DFT results

With PBEsol, at 300 K with vibrations, we obtain for IrNdSi₃ (space group #107) a volume at 300 K with vibrations by PBEsol of 17.55 Å³ per atom. Calculations on ZnNbSb (space group #129) with PBEsol, at 300 K with vibrations yield a volume at 300 K with vibrations by PBEsol of 18.94 Å³ per atom. Calculations on ruthenium carbide (RuC) (space group #216) with PBEsol, at 300 K with vibrations yield a volume at 300 K with vibrations by PBEsol of 11.52 Å³ per atom. In experiments on Al2La2I (P63/mmc), the volume is 29.14 Å³/atom (diffraction). With PBEsol, at 300 K with vibrations, we obtain for Al₂La₂I (space group #194) a volume at 300 K with vibrations by PBEsol of 28.76 Å³ per atom. With PBEsol, at 300 K with vibrations, we obtain for TcSiP (space group #8) a volume at 300 K with vibrations by PBEsol of 13.94 Å³ per atom. With PBEsol, at 300 K with vibrations, we obtain for BiTl₃Hg (space group #160) a volume at 300 K with vibrations by PBEsol of 29.23 Å³ per atom. With PBEsol, at 300 K with vibrations, we obtain for Hg₃RhTm₄ (space group #123) a volume at 300 K with vibrations by PBEsol of 22.47 Å³ per atom. Calculations on Fe₂LuB₆ (space group #71) with PBEsol, at 300 K with vibrations yield a volume at 300 K with vibrations by PBEsol of 8.55 Å³ per atom.